We ran PBEsol on hcp Ag (P63/mmc) and found that its volume per atom is 17 Å3/atom. Measurements on it find a volume of 17.81 Å³/atom (diffraction). When Ba2PdAgC (P4/mmm) is calculated with rSCAN, the DOS near EF (about ±0.2 eV) is 0.484 states/eV per atom. We ran r²SCAN on Au2HPS4 (P1) and found that its static k value is 5. We ran B3LYP on Cd2SSe (P-4m2) ((110)-plane biaxial strain: +4.5%) and found that its theoretical minimum direct band gap is 1.640 eV. When anti-K2NiF4-type Ca4Bi2O ([001], [110] shear strain component = +2.25%) is calculated with HSE06, the theoretical bandgap energy is 1.4 eV. When InGaAl2N4 (I-4) is calculated with vdW-DF-cx, the theoretical bandgap energy is 2.2 eV. When ScTiAg4 (P4/mmm) is calculated with rVV10, the DOS near EF (about ±0.4 eV) is 0.526 states/eV per atom, the spin polarization near EF is 12.16 % and the highest spin magnetic moment among all atomic sites is 0.457 Bohr magnetons. When PbTi2SnO6 (Amm2) is calculated with mBEEF (remark: doubtful), the me* is 1.47 m₀. When Sr2MoH2 (Fmmm) is calculated with HISS (remark: doubtful), the volume per atom is 25 Å3/atom. We ran PET-MAD-S 1.6+D3(BJ) (machine-learned potential) on Ga4P3Sb (Amm2) (remark: without LO-TO splitting) and found that its highest-frequency Γ mode without LO–TO splitting is 362 cm⁻¹. We ran HSE06 on Cs2NaCdF6 (Fm-3m) ((001) in-plane biaxial strain of +3.6%, no out-of-plane cell relaxation) and found that its DOS near EF (about ±0.2 eV) is 0.564 states/eV per atom, its total energy per atom referenced to zero strain is 6.354 meV per atom and its mean in-plane normal stress in the tension-positive convention is 2.156 GPa. When NaKPdH2 (I4mm) is calculated with MGGAC (remark: doubtful: the gap is so narrow that the bands may be inverted), the me* is 0.24 m₀. When In3Ga4P6As (R3m) (-3% biaxial strain in the (0001) plane) is calculated with HSE06, the theoretical minimum direct band gap is 1.615 eV, the total energy per atom referenced to zero strain is 22.72 meV per atom and the mean in-plane normal stress in the tension-positive convention is -5.503 GPa. We ran optB86b-vdW on Ti2SiGe3 (P3m1) and found that its volume per atom is 24 Å3/atom. When NiCo2Ga3 (P4/mmm) is calculated with PET-OMat-S (machine-learned potential), the volume per atom is 12 Å3/atom. We ran LDA on Ga2Al3P2Sb3 (R3m) (remark: without LO-TO splitting) and found that its highest-frequency Γ mode without LO–TO splitting is 385 cm⁻¹.